Calculated properties

formula & symmetry & system & functional & remark & result & observed \\
\hline
Ir$_3$Co$_5$ & Pmm2 & - & mTASK & - & net spin moment 1.49 μB per atom & - \\
In2Ga2ZnCuO8 & Pm & - & HSE & - & largest on-site spin moment 0.775 μ_B & - \\
Ta$_4$Co$_3$ & P6/mmm & - & HSE & - & electronic density of states near the Fermi level (within about 0.2 eV) 0.479 states/eV per atom & - \\
YRu$_3$AlSb & P-6m2 & - & AM05 & doubtful & electronic density of states near the Fermi level (within about 0.2 eV) 0.998 states/eV per atom & - \\
HfMoSe3Te & Pm, monoclinic & - & rVV10 & - & electronic density of states near the Fermi level (within about 0.4 eV) 0.614 states/eV per atom; spin polarization around the Fermi energy 8.65 %; largest on-site spin moment 0.966 μ_B & - \\
Zn$_2$Ni$_{12}$CuAg & Cmmm & biaxial ε$_∥$ = -1.5%, (001) plane & GGA-PBEsol & - & net spin moment 0.30 μB per atom & - \\
Cr$_2$B$_3$ & Cmcm & ε_[010] = +0.5%, uniaxial & SevenNet-l3i5 (machine-learned potential) & - & V/N 7.9 Å³ per atom & unstrained Cr2B3 (Cmcm): volume 8.10 Å³/atom (diffraction) \\
Ag2Te3 & Fdd2 & - & GGA-PBEsol & - & lowest zone-centre optic mode frequency (negative when imaginary) 19.52 cm-1 & - \\
Mg$_3$WPt$_{12}$ & P4/mmm & - & GGA-PBEsol & - & V/N 14.9 Å³ per atom & - \\
Sr$_2$IrAl$_2$ & C2/m & - & GGA-PBEsol & - & enthalpy of formation -0.37 eV per atom & - \\
Fe$_5$GaSn$_2$ & I4/mmm & - & LDA & doubtful: it relaxed to a cell whose proportions differ from the given one's by over 8% & electronic density of states near the Fermi level (within about 0.2 eV) 0.798 states/eV per atom; spin polarization around the Fermi energy 5.95 %; polycrystalline shear modulus in the Voigt-Reuss-Hill approximation 102.6 GPa; E$_{VRH}$ 265.2 GPa; C$_{11}$ 312.6 GPa; C$_{12}$ 160.3 GPa & - \\
Hf$_3$Co$_2$Ag$_3$ & P-62m & - & r²SCAN & - & enthalpy of formation -0.16 eV per atom & - \\